Computed values

Compound, Space group, Theory, Result, experiment
Mn, P63/mmc, MEAM (force field), atomic volume 13 Å³/atom, Mn (I-43m): volume = 12.20 Å³/atom (diffraction)
Al2In4P3Sb3, R3, r²SCAN, DOS near EF (about ±0.4 eV) 0.066 states/eV per atom, -